With DFT-PBEsol, we obtain for Co-site Mn in Co2 La5 Sn1 (space group Fmmm, No. 69) (1 out of 8) a lattice constant a of 11.19 Å, a lattice constant b of 11.04 Å, a lattice constant c of 13.72 Å, a mean distance from the doped site to its 9 nearest neighbours of 2.965 Å and a change in volume per atom of 0.972 %.
With DFT-PBEsol, we obtain for Al1 Rb1 S2 (space group C2/c, No. 15) a static permittivity of 8.3.
With HSE12, we obtain for Ga3 Ru1 Zr2 (space group P6$_3$/mmc, No. 194) a density of states within about 0.4 eV of the Fermi level of 0.476 states/eV per atom.
With HSE06+D3(BJ), we obtain for In-site Sc (site 1 of 2) in ε-indium monoselenide (space group P$\bar{6}$m2, No. 187) (1 out of 16) a computed widest gap near the Fermi level of 0.963 eV and a computed gap between filled and empty levels of 0.963 eV. When undoped InSe (P-6m2) is measured, the band gap is 1.31 eV (4 K, near-band-edge photoluminescence peak).
Calculations on Ca1 Cu1 Si2 (space group Cmcm, No. 63) with DFT (LDA) yield a density of states within about 0.4 eV of the Fermi level of 0.299 states/eV per atom.
Calculations on Al1 B1 Ga4 P6 (space group P3m1, No. 156) with hybrid DFT (HSE06) yield a computed widest gap near the Fermi level of 1.510 eV and a computed gap between filled and empty levels of 1.510 eV.
With r2SCAN+D3(BJ)-ATM, we obtain for Re substituting for Nb in KNbO3 (space group Amm2) (1 in 6) (remark: doubtful: it includes the strain energy of another functional's geometry) a substitution energy of 4.86 eV.
With DFT-PBEsol, we obtain for the (110) La5 P4 S1 surface (space group I4/mmm, No. 139) (11.9 Å thick layer) a density of states within about 0.2 eV of the Fermi level of 0.234 states/eV per atom.
With hybrid DFT (HSE06), we obtain for the (010) Ga4 Pd1 Pt1 Sc2 surface (space group Amm2, No. 38) (8.4 Å thick layer) a computed band gap of 0.00 eV.
Calculations on a neutral Ge self-interstitial in Co3 Ge8 Ni1 (space group C2, No. 5) (36-atom simulation cell) with SOGGA yield a density of states within about 0.4 eV of the Fermi level of 0.352 states/eV per atom.
Calculations on a two-dimensional crystal of Bi1 In1 S1 (space group C2/m, No. 12) (1 layer thick) with r2SCAN+D3(BJ)+SOC yield a hole mass (harmonic mean over directions) of 0.207 m_e.
With rVV10, we obtain for a neutral Te-on-Nb antisite in ZrNbTe4 (space group P-3m1) (24-atom cell, from the pure elements) a defect formation energy of 2.58 eV.